First-principles data

alpha-Zn3P2 [P42/nmc], neutral P vacancy (site 3 of 3), 40-atom cell, P-rich
functional: r²SCAN
remark: doubtful: it includes the strain energy of another functional's geometry
formation energy: 3.02 eV

RuNiAl2 [P4/mmm], (110) surface, 8.4 Å film
functional: r²SCAN
work function: 4.84 eV

rhombohedral sodium bismuth tetrafluoride [No. 166], (112̄0) slab, film thickness 8.2 Å
functional: PBE
mean distance to the nearest neighbour: 2.262 Å
distance between the film's outermost nuclei: 6.365 Å
shortest distance between two atoms: 2.221 Å

monoclinic InGa₂Al₃N₆ [No. 8], neutral V_N defect (site 6 of 6), 36-atom supercell, elemental reference states
functional: PBE
formation energy: 4.19 eV

monoclinic ordered WSe₁.₂₅Te₀.₇₅ [No. 8], neutral V_W defect (site 4 of 4), 24-atom host supercell
functional: rVV10
mean outward shift of the defect site's first shell of neighbours: 0.023 Å
largest shift of a host atom: 0.385 Å

2H-elemental silicon
functional: LAK
computed band gap: 1.00 eV
lab value: band gap = 1.2 eV (4-layer polytype, optical transmission)

θ-aluminium oxide [No. 12]
functional: LDA
formation energy: -3.35 eV per atom
lab value: Al2O3 (Cr2O3 type, R-3c): formation enthalpy = -1674 kJ/mol, or -3.47 eV/atom (298 K)

c-boron monophosphide, neutral V_B defect, B-rich limit, 32-atom supercell
functional: PBE+D3(BJ)
remark: doubtful: it includes the strain energy of another functional's geometry
formation energy: 4.10 eV

face-centered cubic titanium
functional: r²SCAN
density of states within about 0.4 eV of the Fermi level: 1.552 states/eV per atom

orthorhombic WMoGe₂Si₂ [No. 65], (100) slab, film thickness 9.3 Å
functional: PBE
mean distance to the nearest neighbour: 2.565 Å
distance between the film's outermost nuclei: 7.378 Å
shortest distance between two atoms: 2.488 Å

Al2NP [R3m], (11-20) surface, 10.3 Å film
functional: PBE+D3
computed band gap: 0.81 eV

hexagonal ordered FeSe₀.₅Te₀.₅ [No. 187], (112̄0) slab, film thickness 8.0 Å
functional: WC
remark: doubtful: it includes the strain energy of another functional's geometry
surface energy: 0.80 J/m²